Calculated properties

r2SCAN run on Mg2La2Ag2Si3Ge (C2) finished: lattice constant a = 6.108 Å, lattice constant b = 11.09 Å, lattice constant c = 6.106 Å, density = 5.614 g/cm³, mean distance to the nearest neighbour = 2.670 Å, β of the conventional cell = 90.30 °
r2SCAN run on Ag6TeO6 (silver orthotellurate) (R-3) finished: lattice constant a = 10.26 Å, lattice constant c = 6.114 Å, density = 7.782 g/cm³, mean distance to the nearest neighbour = 2.053 Å
r2SCAN run on Na2HOCl (P21/m) (remark: doubtful: two programs disagree under PBEsol) finished: lattice constant a = 5.833 Å, β of the conventional cell = 102.1 °
HSE06 run on AgTlSe (Pnma), (010) in-plane biaxial strain of -1.6% finished: lattice constant a = 8.327 Å, lattice constant b = 4.746 Å, lattice constant c = 7.502 Å, density = 8.765 g/cm³, mean distance to the nearest neighbour = 2.861 Å, shortest distance from Ag to its first shell of neighbours = 2.668 Å [lab value: AgTlSe (Pnma): a = 7.476, b = 4.638, c = 8.69 Å (diffraction, on the paper's own axes); unstrained AgTlSe (TiNiSi type, Pnma): density = 8.93 g/cm³ (X-ray diffraction)]
PBEsol run on Zr5In (P-62m) finished: lattice constant a = 5.456 Å, lattice constant c = 5.147 Å, density = 7.146 g/cm³, mean distance to the nearest neighbour = 3.106 Å
r2SCAN run on TiIrCoAl (F-43m) finished: lattice constant a = 5.992 Å, density = 10.07 g/cm³, mean distance to the nearest neighbour = 2.595 Å
r2SCAN+D3(BJ) run on SbS2 (C2/m), (001) in-plane biaxial strain of -1% finished: lattice constant a = 13.54 Å, lattice constant b = 3.884 Å, lattice constant c = 5.521 Å, density = 4.502 g/cm³, mean distance to the nearest neighbour = 2.323 Å, shortest distance from S to its first shell of neighbours = 2.060 Å
r2SCAN run on VRuCoSi3 (R3m) finished: lattice constant a = 3.826 Å, lattice constant c = 19.83 Å, density = 5.851 g/cm³, mean distance to the nearest neighbour = 2.324 Å, shortest distance from Si to its first shell of neighbours = 2.248 Å, longest distance from Si to its first shell of neighbours = 2.741 Å